Compound, Symmetry, System, Theory, Volume [Å³/atom], expt.
CoNi4Si10, R-3m, at 9 GPa, GFN1-xTB (tight binding), 14, -
La4InSnSi4, P4/m, at 3 GPa, PET-OMAD-S (machine-learned potential), 23, -
TaGeSi, Fdd2, -, DFT (PBEsol), 15, -
NbSn₂S₃Se₃, P3m1, (0001)-plane biaxial strain: -3%, rev-vdW-DF2, 23, -
CrTeO₆, P4/mbm, -, DFT (PBEsol), 12, -
VNiSi₄, R-3m, -, MACE-MPA-0 (machine-learned potential), 14, -
YLuSi₂O₇, C2/c, -, r2SCAN meta-GGA, 13, -
monoclinic HfO₂, -, -, DFT (PBE), 12, volume 11.53 Å³/atom (diffraction)
cubic CsPbF₃, -, -, SevenNet-l3i5 (machine-learned potential), 24, volume 21.77 Å³/atom (diffraction)
Ge₂HfTiO₆, I4mm, -, DFT (PBEsol), 13, -
BaTiO₃, Cmcm, pressurized to 4 GPa, SevenNet-0 (machine-learned potential), 13, BaTiO3 (R3m) at ambient pressure: volume 12.84 Å³/atom (diffraction)
GaAlN2, P3m1, -, PET-MAD-S 1.6+D3(BJ) (machine-learned potential), 11, -
VTaO4, Cmmm, -, PET-OMat-S (machine-learned potential), 12, -
B2 RuAl, Pm-3m, +2.4% biaxial strain in the (001) plane, DFT (PBE), 14, unstrained RuAl (Pm-3m): volume 13.39 Å³/atom (diffraction)
Sr₂SnTiO₆, I4/m, (100)-plane biaxial strain: -0.5%, PET-MAD-S 1.6 (machine-learned potential), 13, -
ordered Ga₀.₅Al₀.₅P, Pmc2₁, -, DFT (PBEsol), 20, -